Computed values

| Crystal | Space group | System | Method | Remark | Result | lab value |
|---|---|---|---|---|---|---|
| CuO2 | Fd-3m | - | DFT-PBEsol | - | density of states within about 0.4 eV of the Fermi level 1.110 states/eV per atom; largest spin moment on one atom 0.000 μB | - |
| rutile-type SiO2 | - | - | rSCAN | doubtful: it includes the strain energy of another functional's geometry | energy of formation -2.94 eV/atom | formation enthalpy -874.4 kJ/mol (stishovite, 298 K) |
| W2Mo2Se3STe4 | - | ultrathin sheet, in-plane εxx = εyy = +1% | DFT-r2SCAN | - | calculated band gap 1.19 eV | - |
| AlPS4 | I222 | +0.8% biaxial strain in the (001) plane | rev-vdW-DF2 | - | calculated band gap 2.20 eV | - |
| Sr2HfTiO6 | I4/m | +3.6% equibiaxial strain in (001), other strain components zero | DFT-PBEsol | - | mean distance to the nearest neighbour 2.143 Å; shortest distance from Ti to its first shell of neighbours 1.954 Å; longest distance from Ti to its first shell of neighbours 2.024 Å | - |
| In3P2As | Imm2 | - | DFT (LDA) | - | volume 25.7 Å³/atom | - |
| B2PN | - | ultrathin sheet | DFT-PBEsol | - | ionization energy 4.87 eV | - |
| NiBrI | - | sheet | DFT-PBEsol | - | net moment 0.66 μB/atom | - |
| CuPt-ordered GaAlAs2 | R3m | - | PBE0@PBE | - | calculated smallest direct gap 2.224 eV | - |
| Mn3SeO6 | R3 | - | DFT-PBEsol | - | largest spin moment on one atom 4.332 μB | - |
| orthorhombic WP2 | - | +1% (100) biaxial strain | DFT-PBE | - | lattice constant a 3.169 Å; lattice constant b 11.32 Å; lattice constant c 5.053 Å; density 9.004 g/cm³; mean distance to the nearest neighbour 2.289 Å; shortest distance from P to its first shell of neighbours 2.183 Å | WP2 (Cmc21): a = 3.165, b = 11.16, c = 4.973 Å (diffraction, on the paper's own axes); unstrained WP2 (MoP2 type, Cmc21): density 9.17 g/cm³ |
| TlAsPb2N4 | I-4 | at 4 GPa | DFT-PBEsol | - | volume 15.6 Å³/atom | - |